monoclinic CdHg₃Zn₂Se₆ (space group Cm, no. 8) was studied in r2SCAN, where its formation energy equals -0.5 eV/atom.
Within PET-OMAD-S (machine-learned potential), hexagonal MoPd₃ (space group P6₃/mmc, no. 194) is found to have an elastic constant C44 of 67.78 GPa, a maximum zone-centre vibrational frequency of the computational cell of 232.4 cm^-1, a VRH Poisson's ratio of 0.330, a longitudinal wave velocity of the polycrystalline aggregate of 5.348 km s⁻¹, a transverse sound velocity vt of the polycrystalline aggregate of 2.693 km s⁻¹ and a Debye temperature from elastic wave velocities of 368.1 K.
Within PBEsol+D3(BJ), rhombohedral Cu₂SnCl₆ (space group R3, no. 146) ((0001) biaxial strain, ε = -3%) is found to have a calculated direct gap Eg,dir of 0.747 eV.
Ruddlesden-Popper Ba₂ZrO₄ (space group I4/mmm, no. 139) was studied in HSE06, where its a equals 4.187 Å, its cell length c equals 13.42 Å, its mass density equals 6.069 g/cc, its ⟨dNN⟩ equals 2.249 Å and its longest Ba–neighbour distance in the first coordination sphere equals 2.964 Å. As measured, Ba2ZrO4 (I4/mmm) has a = 4.205, c = 13.587 Å (diffraction).
tetragonal BeZn₃S₄ (space group P4̄m2, no. 115) was studied in r2SCAN, where its average volume per atom equals 18 A^3/atom.
Within r2SCAN, rhombohedral ZnSnF₆ (space group R3̄, no. 148) (remark: without LO-TO splitting) is found to have an ω_max(Γ) of 617 cm^-1.
Within PBEsol, Na3Ag2AuF6 (space group C2/m) (remark: without LO-TO splitting) is found to have an ω_max(Γ) of 518 cm^-1.
Within HSE06, rhombohedral Al₄C₃ ((101̄0)-plane biaxial strain: +2%, cell clamped out of plane) is found to have a calculated direct gap Eg,dir of 2.883 eV.
Within LDA, KSbTe2 (space group P4mm) is found to have a calculated direct gap Eg,dir of 0.309 eV.
Within r2SCAN, CaMg2ZnBi2N6 (space group P1) is found to have a mean nearest-neighbour (NN) distance of zinc for a coordination number of 4 of 2.084 Å.
Within HSE06, AgGaS2 (space group R-3m) is found to have a calculated direct gap Eg,dir of 2.313 eV. In experiments on AgGaS2 (chalcopyrite, I-42d), the band gap is 2.68 eV.
Within r2SCAN, monoclinic BaNb₂O₆ (space group C2/m, no. 12) (ε = -2.4% along [001], all other strain components zero) is found to have a strain energy Es of 4.348 meV atom⁻¹ and a longitudinal stress in uniaxial tension (+) or compression (−) of -3.866 GPa.
La3Hg2 (space group I4/mmm) was studied in HSEsol, where its DOS within ~0.2 eV of EF equals 1.010 states/eV per atom.
monoclinic K₂NaN₉ (space group C2/m, no. 12) was studied in r2SCAN, where its average volume per atom equals 18 A^3/atom.
Ta2GeSi3 (space group Amm2) was studied in PBEsol, where its DOS within ~0.2 eV of EF equals 0.279 states/eV per atom, its arithmetic mean of the Voigt and Reuss shear moduli equals 143.9 GPa, its modulus of elasticity (Hill average) equals 342.9 GPa, its direction-averaged Drude plasma frequency equals 5.608 eV, its (ρλ)_avg over directions equals 13.04 10⁻¹⁶ Ω m² and its VRH Poisson's ratio equals 0.191.
SnSe2O6 (space group P21/c) (+2.4% biaxial strain in the (100) plane) was studied in r2SCANh, where its calculated band-gap energy equals 4.8 eV.
trigonal YScCu₂O₄ (space group P3̄m1, no. 164) was studied in MACE-MPA-0+D3(BJ) (machine-learned potential), where its softest optical mode frequency at q = 0 (negative if unstable) equals 35.68 cm^-1.
tetragonal Y₆Co₄NiPd (space group I4/mmm, no. 139) was studied in PBEsol, where its average volume per atom equals 19 A^3/atom.
Within r2SCAN+rVV10, monoclinic Ti₂MoZr₆N₃ (space group C2/m, no. 12) (-1% uniaxial deformation along [010]) is found to have a DOS within ~0.4 eV of EF of 0.689 states/eV per atom, a strain energy Es of 0.821 meV atom⁻¹ and a longitudinal stress in uniaxial tension (+) or compression (−) of -1.402 GPa.
tetragonal TiNbSi₂As₂ (space group P4mm, no. 99) was studied in HSE06, where its formation energy equals -0.7 eV/atom.
Within PBEsol, ZnGa2 (space group Fm-3m) (remark: doubtful) is found to have a DOS within ~0.2 eV of EF of 0.337 states/eV per atom and a mean magnitude of the group velocity on the Fermi surface of 13.20 10⁵ m/s.
tetragonal B₅N₂P₂As (space group I4̄m2, no. 119) was studied in r2SCAN+rVV10, where its hole effective mass (harmonic mean over directions) equals 0.275 m_e.
hexagonal Na₃P was studied in LDA, where its calculated band-gap energy equals 0.5 eV.
Within SevenNet-l3i5 (machine-learned potential), hexagonal ScIrSi (space group P6̄2m, no. 189) is found to have a formation energy of -1.1 eV/atom.